{"compound": "A15 Nb3Pb", "space_group": "Pm-3n", "method": "HSE06+D3", "volume [Å³ per atom]": 18.0, "measured": "volume = 18.30 Å³/atom (diffraction)"}
{"compound": "Bi2O2Se", "space_group": "I4/mmm", "method": "LAK", "volume [Å³ per atom]": 19.7, "measured": "volume = 18.49 Å³/atom (diffraction)"}
{"compound": "orthorhombic SiP", "space_group": "Cmc21", "method": "r2SCANh", "volume [Å³ per atom]": 21.8, "measured": "volume = 20.64 Å³/atom (293 K, diffraction)"}
{"compound": "Nd2Ti2O7", "space_group": "P2_1", "method": "B3LYP", "volume [Å³ per atom]": 12.8, "measured": "volume = 12.25 Å³/atom (diffraction)"}
{"compound": "HgIn2Te4", "space_group": "I-42m", "method": "rev-vdW-DF2", "volume [Å³ per atom]": 35.4, "measured": "HgIn2Te4 (I-4): volume = 33.81 Å³/atom (diffraction)"}
{"compound": "Cs2CdGe3S8", "space_group": "P2_12_12_1", "method": "HSE06+D3", "volume [Å³ per atom]": 27.0, "measured": "volume = 28.32 Å³/atom (293 K, diffraction)"}
{"compound": "Li2SO4·H2O", "space_group": "P2_1", "method": "B3LYP", "volume [Å³ per atom]": 10.6, "measured": "volume = 10.33 Å³/atom (diffraction)"}
{"compound": "B2 CoAl", "space_group": "Pm-3m", "method": "BEEF-vdW", "volume [Å³ per atom]": 11.7}
{"compound": "cubic CdF2", "method": "PBE+D3", "volume [Å³ per atom]": 13.4, "measured": "volume = 13.03 Å³/atom (diffraction)"}
{"compound": "K2Hg(CN)4", "space_group": "Fd-3m", "method": "r2SCAN", "volume [Å³ per atom]": 24.0, "measured": "volume = 23.61 Å³/atom (diffraction)"}
{"compound": "NaCl-type LaSb", "method": "r2SCANh", "volume [Å³ per atom]": 35.2, "measured": "volume = 34.17 Å³/atom (diffraction)"}
{"compound": "Tl2Hg3S4", "space_group": "C2/c", "method": "optB86b-vdW", "volume [Å³ per atom]": 25.9, "measured": "volume = 25.07 Å³/atom (293 K, diffraction)"}
{"compound": "Re4Si7", "space_group": "Cm", "method": "LDA", "volume [Å³ per atom]": 13.4}
{"compound": "Lu2O3", "space_group": "Ia-3", "method": "optB86b-vdW", "volume [Å³ per atom]": 14.0, "measured": "volume = 14.04 Å³/atom (diffraction)"}
{"compound": "Ba2CuTeO6", "space_group": "C2/m", "method": "PBE0", "volume [Å³ per atom]": 14.2, "measured": "Ba2CuTeO6 (I4/m): volume = 13.50 Å³/atom (diffraction)"}
{"compound": "orthorhombic Cr3C2", "method": "PBEsol", "volume [Å³ per atom]": 8.5, "measured": "volume = 8.98 Å³/atom (diffraction)"}